| Crystal | Space group | System | Functional | Result | measured |
|---|---|---|---|---|---|
| Sc12TiCu13O26 (scandium titanium copper oxide) | R-3 | - | DFT-r2SCAN | computed largest spacing between adjacent energy levels near the Fermi level 1.920 eV; computed energy gap between occupied and unoccupied states 0.000 eV | - |
| ScIn6AlN8 (scandium indium aluminum nitride) | C2/m | - | r²SCAN+rVV10 | computed largest spacing between adjacent energy levels near the Fermi level 1.136 eV; computed energy gap between occupied and unoccupied states 1.136 eV | - |
| ScGa4AlN6 (scandium gallium aluminum nitride) | P3m1 | - | DD-RSH-CAM | computed largest spacing between adjacent energy levels near the Fermi level 3.995 eV; computed energy gap between occupied and unoccupied states 3.995 eV | - |
| CdO (cadmium oxide) | Pmmn | V_Cd× center (site 1 of 2), 24-site supercell | DFT-HSE06 | computed largest spacing between adjacent energy levels near the Fermi level 0.848 eV; computed energy gap between occupied and unoccupied states 0.848 eV; net spin magnetization integrated over the cell 2 μB; max. atomic spin moment ms 0.806 μB | undoped CdO (Fm-3m): optical gap 2.5 eV (direct) |
| Pb6STe5 | P-1 | neutral Cu interstitial, 24-atom cell | DFT-r2SCAN | computed largest spacing between adjacent energy levels near the Fermi level 0.854 eV; computed energy gap between occupied and unoccupied states 0.000 eV | - |
| SrYCuS3 (strontium yttrium copper sulfide) | Cmcm | Sr_Y× center, 36-site supercell | DFT-HSE06 | computed largest spacing between adjacent energy levels near the Fermi level 2.290 eV; computed energy gap between occupied and unoccupied states 0.000 eV | - |
| SiC2N4 | Pn-3m | Cu substituting for Si, 1 in 4 | DFT-HSE06 | computed largest spacing between adjacent energy levels near the Fermi level 3.892 eV; computed energy gap between occupied and unoccupied states 0.443 eV; net spin magnetization integrated over the cell 3 μB; max. atomic spin moment ms 0.720 μB | - |
| Ba2BiTaO6 (barium bismuth tantalum oxide) | C2/m | Ru_Ta center, 1 of 4 replaced | DFT-HSE06 | computed largest spacing between adjacent energy levels near the Fermi level 1.742 eV; computed energy gap between occupied and unoccupied states 1.742 eV; net spin magnetization integrated over the cell 3 μB; max. atomic spin moment ms 1.904 μB | Ba2BiTaO6 (R-3): band gap 3.2 eV (film, 40 nm, optical absorption) |